{"formula": "monoclinic AgTi2S4", "sg": "C2/m", "xc": "DFT-r2SCAN", "remark": "the magnetic order is undecided", "largest atomic moment [μB]": 0.21, "magnetisation [T]": 0.05, "size of the spin polarisation at Fermi level [%]": 37, "lead of parallel spins over the best other order [meV per magnetic atom]": 1}
{"formula": "tetragonal Tl2CuMnFeS4", "sg": "P4222", "xc": "r2SCAN+rVV10", "largest atomic moment [μB]": 3.86, "magnetisation [T]": 0.00, "lead of parallel spins over the best other order [meV per magnetic atom]": -307}
{"formula": "triclinic BaLaCoMnO6", "sg": "P-1", "xc": "r2SCAN+U", "largest atomic moment [μB]": 2.94, "magnetisation [T]": 0.00, "lead of parallel spins over the best other order [meV per magnetic atom]": -4}
{"formula": "rhombohedral Sc2Ti2MnRh5", "sg": "R-3m", "xc": "DFT-r2SCAN", "largest atomic moment [μB]": 4.15, "magnetisation [T]": 0.39, "size of the spin polarisation at Fermi level [%]": 3, "lead of parallel spins over the best other order [meV per magnetic atom]": 9}
{"formula": "monoclinic Yb6Ni3Al7O24", "sg": "C2/c", "xc": "r2SCAN+U", "remark": "the magnetic order is undecided", "largest atomic moment [μB]": 1.03, "magnetisation [T]": 0.03}
{"formula": "hexagonal ScMnGa", "sg": "P-62m", "xc": "DFT-r2SCAN", "largest atomic moment [μB]": 3.79, "magnetisation [T]": 0.00, "size of the spin polarisation at Fermi level [%]": 0.0, "lead of parallel spins over the best other order [meV per magnetic atom]": -111.8}
{"formula": "VAsO4", "sg": "I41md", "xc": "DFT-r2SCAN", "largest atomic moment [μB]": 1.40, "magnetisation [T]": 0.00, "size of the spin polarisation at Fermi level [%]": 0.0, "lead of parallel spins over the best other order [meV per magnetic atom]": -9}
{"formula": "tetragonal CoTiAs2O6", "sg": "P42/n", "xc": "r2SCAN+U", "largest atomic moment [μB]": 2.57, "magnetisation [T]": 0.00, "lead of parallel spins over the best other order [meV per magnetic atom]": -3}
{"formula": "CsScCrF6", "sg": "I-4m2", "xc": "r2SCAN+U", "remark": "the magnetic order is undecided", "largest atomic moment [μB]": 3.11, "magnetisation [T]": 0.00, "lead of parallel spins over the best other order [meV per magnetic atom]": 0.0}
{"formula": "PtRuF6", "sg": "R-3", "xc": "r2SCAN+rVV10", "largest atomic moment [μB]": 1.13, "magnetisation [T]": 0.00, "lead of parallel spins over the best other order [meV per magnetic atom]": -86}
{"formula": "tetragonal Ba2Cu2ThO6", "sg": "I4/mmm", "xc": "DFT-r2SCAN", "largest atomic moment [μB]": 0.54, "magnetisation [T]": 0.00, "size of the spin polarisation at Fermi level [%]": 0.0, "lead of parallel spins over the best other order [meV per magnetic atom]": -74}
{"formula": "rhombohedral Fe5Co4Sn", "sg": "R-3m", "xc": "DFT-r2SCAN", "largest atomic moment [μB]": 3.12, "magnetisation [T]": 2.06, "size of the spin polarisation at Fermi level [%]": 57, "lead of parallel spins over the best other order [meV per magnetic atom]": 19}
{"formula": "orthorhombic Hf2VN3", "sg": "Immm", "xc": "DFT-r2SCAN", "largest atomic moment [μB]": 1.86, "magnetisation [T]": 0.38, "size of the spin polarisation at Fermi level [%]": 38, "lead of parallel spins over the best other order [meV per magnetic atom]": 6}
{"formula": "hexagonal LaFe3", "sg": "P63/mmc", "xc": "DFT-PBE", "largest atomic moment [μB]": 2.00, "magnetisation [T]": 0.80, "size of the spin polarisation at Fermi level [%]": 35, "lead of parallel spins over the best other order [meV per magnetic atom]": 5}
{"formula": "Sr2NiRhO6", "sg": "Fm-3m", "xc": "DFT-r2SCAN", "largest atomic moment [μB]": 1.74, "magnetisation [T]": 0.49}
{"formula": "LiCrVTe3", "sg": "R-3", "xc": "r2SCAN+rVV10", "largest atomic moment [μB]": 3.58, "magnetisation [T]": 0.51, "size of the spin polarisation at Fermi level [%]": 99, "lead of parallel spins over the best other order [meV per magnetic atom]": 29}
{"formula": "Ca2TcAs2", "sg": "Ibam", "xc": "DFT-r2SCAN", "largest atomic moment [μB]": 1.68, "magnetisation [T]": 0.00, "lead of parallel spins over the best other order [meV per magnetic atom]": -186.4}
{"formula": "tetragonal EuIr4B4", "sg": "P42/n", "xc": "DFT-r2SCAN", "largest atomic moment [μB]": 6.62, "magnetisation [T]": 0.00, "size of the spin polarisation at Fermi level [%]": 0.0, "lead of parallel spins over the best other order [meV per magnetic atom]": -1}
{"formula": "orthorhombic BaNiO2", "sg": "Fdd2", "xc": "DFT-r2SCAN", "largest atomic moment [μB]": 1.49, "magnetisation [T]": 0.00, "lead of parallel spins over the best other order [meV per magnetic atom]": -17}
{"formula": "orthorhombic ZrTiSi", "sg": "Pnma", "xc": "DFT-r2SCAN", "remark": "the magnetic order is undecided", "largest atomic moment [μB]": 0.68, "magnetisation [T]": 0.22, "size of the spin polarisation at Fermi level [%]": 4, "lead of parallel spins over the best other order [meV per magnetic atom]": 1}
{"formula": "orthorhombic Cr2NCl", "sg": "Pna21", "xc": "DFT-r2SCAN", "largest atomic moment [μB]": 3.00, "magnetisation [T]": 1.36, "size of the spin polarisation at Fermi level [%]": 100, "lead of parallel spins over the best other order [meV per magnetic atom]": 60.9}
{"formula": "MnPbAs", "sg": "P4/nmm", "xc": "DFT-PBE", "largest atomic moment [μB]": 3.22, "magnetisation [T]": 0.00, "size of the spin polarisation at Fermi level [%]": 0.0, "lead of parallel spins over the best other order [meV per magnetic atom]": -93}
{"formula": "orthorhombic Na2MnP", "sg": "Cmcm", "xc": "DFT-r2SCAN", "largest atomic moment [μB]": 3.53, "magnetisation [T]": 0.00, "size of the spin polarisation at Fermi level [%]": 0.0, "lead of parallel spins over the best other order [meV per magnetic atom]": -77}
{"formula": "spinel manganese dioxide", "lab value": "MnO2 (rutile, P42/mnm): ordered moment 2.34 μB (for Mn, neutron scattering)", "xc": "DFT-r2SCAN", "largest atomic moment [μB]": 2.50, "magnetisation [T]": 0.00, "lead of parallel spins over the best other order [meV per magnetic atom]": -7.7}
{"formula": "trigonal Mn3Be2Al", "sg": "P-3m1", "xc": "DFT-r2SCAN", "largest atomic moment [μB]": 2.97, "magnetisation [T]": 0.00, "size of the spin polarisation at Fermi level [%]": 0.0, "lead of parallel spins over the best other order [meV per magnetic atom]": -4}
{"formula": "Mn2NiPtSb2", "sg": "R3m", "xc": "DFT-r2SCAN", "largest atomic moment [μB]": 3.99, "magnetisation [T]": 0.86, "size of the spin polarisation at Fermi level [%]": 44, "lead of parallel spins over the best other order [meV per magnetic atom]": 131}
{"formula": "triclinic FeNbV2O7", "sg": "P-1", "xc": "r2SCAN+U", "largest atomic moment [μB]": 3.78, "magnetisation [T]": 0.10, "lead of parallel spins over the best other order [meV per magnetic atom]": -91}
{"formula": "rhombohedral samarium orthoferrite", "sg": "R3c", "lab value": "SmFeO3 (Pnma): saturation magnetisation 0.0084 T (orthoferrite, weak net moment)", "xc": "DFT-HSE06", "remark": "4f moments left out", "largest atomic moment [μB]": 3.95, "magnetisation [T]": 0.00, "lead of parallel spins over the best other order [meV per magnetic atom]": -211}
{"formula": "trigonal Rb3NiPd2F9", "sg": "P-3m1", "xc": "r2SCAN+U", "largest atomic moment [μB]": 1.70, "magnetisation [T]": 0.00}
{"formula": "rhombohedral BeMn(BO3)2", "sg": "R-3", "xc": "r2SCAN+U", "remark": "the magnetic order is undecided", "largest atomic moment [μB]": 2.66, "magnetisation [T]": 0.46, "lead of parallel spins over the best other order [meV per magnetic atom]": 0.0}
{"formula": "tetragonal double perovskite Sr2CoIrO6", "xc": "DFT-r2SCAN", "largest atomic moment [μB]": 2.80, "magnetisation [T]": 0.58, "size of the spin polarisation at Fermi level [%]": 100, "lead of parallel spins over the best other order [meV per magnetic atom]": 37.5}
{"formula": "tetragonal Cs9Cr2P4H5", "sg": "I4/mmm", "xc": "r2SCAN+rVV10", "largest atomic moment [μB]": 1.94, "magnetisation [T]": 0.00, "lead of parallel spins over the best other order [meV per magnetic atom]": -180}